Simulation summary

Mn<sub>2</sub>BaGe<sub>2</sub> (I4/mmm), +2% isotropic strain within the (001) plane; DFT-PBEsol; (001) out-of-plane strain: -2.875 %
C<sub>8</sub>H<sub>7</sub>IO<sub>2</sub>Ru (P-1); rVV10; ΔE<sub>f</sub>: -0.31 eV atom⁻¹
FeRuBa<sub>2</sub>O<sub>6</sub> (Fm-3m), uniaxial strain ∥ [111]: +0.75%; DFT-r2SCAN; cell length a: 8.046 Å; volumetric mass density: 6.729 g cm⁻³; average nearest-neighbor distance: 2.159 Å; smallest first-neighbour distance of barium: 2.836 Å; longest Ba–neighbour distance in the first coordination sphere: 2.855 Å; mean lateral strain ε<sub>lat</sub>: -0.177 %
MnCN2 (P63/mmc), on the lattice of CoCN2; DFT-HSE06; c<sub>11</sub>: 310.6 GPa; c<sub>12</sub>: 213.7 GPa; c<sub>13</sub>: 298.9 GPa; c<sub>33</sub>: 701.9 GPa; c<sub>44</sub>: -138.4 GPa; largest local spin magnetic moment μ<sub>spin</sub>: 4.179 μ_B
Ag3PS4 (Pmn21), -2.4% uniaxial strain along [010]; DFT-r2SCAN; longest S–neighbour distance in the first coordination sphere: 2.065 Å; mean lateral strain ε<sub>lat</sub>: 1.446 %
PbRhHf (Pnma); r²SCAN+rVV10; computed band gap: 0.00 eV
CO<sub>2</sub> (Pa-3), external pressure of 8 GPa; r²SCAN+D4 (remark: doubtful); orientationally averaged effective hole mass (harmonic average): 2.790 m0
Zn<sub>3</sub>Hf<sub>2</sub>Si (Fmmm); DFT-PBEsol; ΔE<sub>f</sub>: -0.40 eV atom⁻¹
Zn<sub>3</sub>Mg<sub>4</sub>O<sub>7</sub> (R-3m); rigid-ion Morse (force field); atomic volume: 9.3 A^3/atom
C4H5N3Se (P-1), on the lattice of C4H5N3S; HSE03+SOC; computed minimum direct band gap: 4.258 eV
GaFeU (P-62m), uniaxial strain ∥ [0001]: +1.6%; DFT-PBEsol; computed band gap: 0.00 eV
C<sub>16</sub>H<sub>4</sub>F<sub>6</sub>N<sub>2</sub>S<sub>2</sub> (P-1); DD-RSH-CAM; computed minimum direct band gap: 4.425 eV
Cu<sub>2</sub>BaS<sub>2</sub> (I4/mmm), uniaxial strain ∥ [110]: +1.5%; vdW-DF-cx; atomic volume: 18.9 A^3/atom [lab value: unstrained Cu2BaS2 (Pnma): volume 19.67 Å³/atom (diffraction)]
NiTa<sub>5</sub> (P4/mmm); EAM (force field) (remark: without LO-TO splitting); top zone-centre optical mode: 195 cm-1
Pb<sub>2</sub>BaCs<sub>2</sub>Te<sub>4</sub> (C2/m), under +1.2% shear between [001] and [010]; evGW0@r²SCAN; computed band gap: 1.61 eV
BiNiV (P6<sub>3</sub>/mmc); SevenNet-0 (machine-learned potential) (remark: not the ground state); atomic volume: 16.5 A^3/atom
tetragonal rutile VO<sub>2</sub>, FM configuration; DFT-r2SCAN; largest local spin magnetic moment μ<sub>spin</sub>: 1.118 μ_B
Ni<sub>4</sub>CoY<sub>2</sub>Si<sub>3</sub> (P-4m2), external pressure of 6 GPa; PBEsol+DMFT; max. long-lived d moment (PM state): 0.957 μ_B; largest unscreened (instantaneous) d-shell local moment: 1.624 μ_B; QP mass enhancement: 1.883
TiMoN2 (P4/mmm); DFT (LDA); density of electronic states g(E) within roughly 0.2 eV on either side of the Fermi level: 0.570 states/eV per atom; mean Fermi velocity ⟨v<sub>F</sub>⟩: 5.520 10⁵ m/s
CrLiS<sub>2</sub> (P-3m1), fixed LiCrSe<sub>2</sub> cell; DFT (LDA); largest local spin magnetic moment μ<sub>spin</sub>: 3.084 μ_B [lab value: unstrained CrLiS2 (P-3m1): ordered moment 2.26 μB (powder, for Cr, neutron diffraction)]
AlGaCu<sub>2</sub>Te<sub>2</sub>Se<sub>2</sub> (C2); SCAN; computed minimum direct band gap: 0.723 eV
Zn<sub>3</sub>MgSe<sub>3</sub>Te (Imm2); DFT-PBEsol; ΔE<sub>f</sub>: -0.70 eV atom⁻¹
AlInO<sub>3</sub> (R3c); MACE-MPA-0+D3(BJ) (machine-learned potential); atomic volume: 10.3 A^3/atom
MoCaO<sub>3</sub> (I4/mcm); vdW-DF2; atomic volume: 12.7 A^3/atom [lab value: MoCaO3 (Pnma): volume 11.84 Å³/atom (diffraction)]
SrZrO3 (Cmcm); DFT-HSE06; cell length a: 8.170 Å; lattice parameter b: 8.252 Å; lattice constant c: 8.229 Å; volumetric mass density: 5.431 g cm⁻³; average nearest-neighbor distance: 2.192 Å; smallest first-neighbour distance of oxygen: 2.089 Å [lab value: SrZrO3 (Pnma): density 5.45 g/cm³]
C<sub>10</sub>H<sub>8</sub>I<sub>2</sub>N<sub>2</sub>Pt (C2/c), external pressure of 1 GPa; rVV10; computed band gap: 1.41 eV
Al<sub>2</sub>GaScN<sub>4</sub> (C2/m); DFT-HSE06; computed band gap: 3.09 eV
TaNa<sub>3</sub>Se<sub>3</sub>Te (Cmc2<sub>1</sub>); DFT-r2SCAN; orientationally averaged effective hole mass (harmonic average): 0.672 m0
ZnRbP (P-6m2); DFT-r2SCAN; θ<sub>D</sub>^el: 297.3 K
W<sub>2</sub>TaS<sub>2</sub>Se<sub>4</sub> (P3m1); TM (remark: doubtful: it includes the strain energy of another functional's geometry); ΔE<sub>f</sub>: -0.78 eV atom⁻¹
RbHg4Bi3 (P4/mmm); DFT-HSE06; computed band gap: 0.00 eV
MgCdS2 (P-4m2); DFT-PBEsol; Voigt–Reuss–Hill shear modulus: 17.71 GPa; E<sub>VRH</sub>: 48.37 GPa; c<sub>11</sub>: 90.99 GPa; c<sub>12</sub>: 37.73 GPa; c<sub>13</sub>: 53.22 GPa